DFT results

According to r²SCAN+rVV10, SnGe3SSe3 (space group R3m) has a calculated band-gap energy of 0.37 eV.

At the DFT-PBE level, cubic palladium diselenide shows a formation enthalpy of -0.26 eV atom⁻¹.

At the DFT-PBE level, a (010)-oriented NbW surface (space group Cmmm) (film thickness 15.9 Å) shows a mean nearest-neighbour (NN) spacing of 2.762 Å, a slab thickness between the outermost nuclei of 13.72 Å and a minimum atomic pair distance r_min of 2.684 Å.

According to DFT-PBEsol, a neutral Cu-on-Se antisite in CuSe2 (space group Pnnm) (24-atom cell, Se-rich) has a defect formation enthalpy ΔH_f of 1.47 eV.

At the PBE+D2 level, the (10-10) surface of MoCrC2 (space group P-3m1) (9.7 Å film) (remark: doubtful) shows a DOS within ~0.2 eV of E_F of 0.533 states/eV per atom.

According to DFT-PBE, a neutral missing Sc atom (site 3 of 3) in ordered Sc0.75In0.125Al0.125N (space group Pmmm) (32-atom host supercell) has a calculated maximum gap around the Fermi energy of 0.753 eV and a calculated HOMO-LUMO energy gap ΔE_HL of 0.000 eV.

At the DFT (LDA) level, PtSeS (space group P21/c) (remark: doubtful: it includes the strain energy of another functional's geometry) shows a formation enthalpy of -0.33 eV atom⁻¹.

At the DFT-PBE level, FeCo3B2 (space group Fmm2) shows a DOS within ~0.4 eV of E_F of 0.919 states/eV per atom, a spin polarization near the Fermi level of -47.43 % and a maximum local spin moment of 2.099 Bohr magnetons.

According to DFT-PBEsol, Sc2InY2N5 (space group Immm) has a mean atomic volume of 12.7 Å3/atom.

At the GLLB-SC level, a sheet of MgCdCl4 (space group C2/m) (2 layers) shows a calculated minimum direct band gap of 6.639 eV.

According to DFT-PBEsol, an Ag-for-Cd substitution (site 1 of 2) in MgCdZnO3 (space group Cm) (x_Ag = 16.7%) has a calculated maximum gap around the Fermi energy of 0.363 eV and a calculated HOMO-LUMO energy gap ΔE_HL of 0.047 eV.

According to PBE+D3(BJ), ZnCuAl4O8 (space group F-43m) (remark: doubtful) has a DOS within ~0.4 eV of E_F of 0.235 states/eV per atom and a spin polarization near the Fermi level of -78.73 %.

According to DFT (LDA), a sheet of W2S3Se (space group P2/m) (2 layers) has an IP of 5.69 eV.

According to DFT (r2SCAN), a Hf-for-vanadium substitution in VTiSi2 (space group Cmmm) (1 out of 8) has a cell length a of 3.508 Å, a unit-cell edge length b of 4.271 Å, a c-axis lattice parameter of 7.441 Å, an average nearest-neighbor distance at the 12-coordinate dopant site of 2.783 Å and a relative change in volume per atom of 2.485 %.

At the DFT-PBE level, a (001)-oriented zirconium disilicide surface (space group Cmcm) (film thickness 5.5 Å) shows a mean nearest-neighbour (NN) spacing of 2.543 Å, a slab thickness between the outermost nuclei of 3.857 Å and a minimum atomic pair distance r_min of 2.372 Å.

At the hybrid DFT (HSE06) level, an atomically thin sheet of ordered In0.5Ga0.5Se0.5Te0.5 (space group P3m1) (3-layer slab) (remark: doubtful) shows a CBM depth below vacuum of 4.18 eV.

At the r²SCAN+rVV10 level, Cd2STe (space group P3m1) shows a calculated band-gap energy of 0.42 eV.

According to r²SCAN+SOC, the (101) surface of Na2Au (space group I4/mcm) (4.3 Å film) has a calculated band-gap energy of 0.00 eV.

According to DFT-PBE, the (001) surface of MgGeO3 (space group C2/m) (17.2 Å film) has a CBM depth below vacuum of 4.83 eV.

At the DFT-PBEsol level, a (110)-oriented film of TiFe (roughly 8 angstroms thick) shows an electron work function of 4.60 eV.

At the optB88-vdW level, a neutral Nb vacancy (site 2 of 2) in TaNb3N4 (space group P-6m2) (32-atom cell) shows a DOS within ~0.4 eV of E_F of 0.260 states/eV per atom.

At the HSE06@PBE level, a sheet of α-GeSe (space group Pnma) (2 layers) shows a calculated band-gap energy of 1.51 eV. In the lab, GeSe (Pnma) shows a band gap of 1.26 eV (nanostructure, 4 layers, diffuse reflectance).

At the DFT-PBE level, a Si-for-Ga substitution in GaAlNAs (space group Pmm2) (x_Si = 12.5%) shows a cell length a of 3.567 Å, a unit-cell edge length b of 3.738 Å, a c-axis lattice parameter of 4.998 Å, an average nearest-neighbor distance at the 2-coordinate dopant site of 1.790 Å and a relative change in volume per atom of 0.463 %.

At the DFT-PBEsol level, the (010) surface of HfTa2NbC4 (space group C2/m) (6.3 Å film) shows a DOS within ~0.2 eV of E_F of 0.427 states/eV per atom.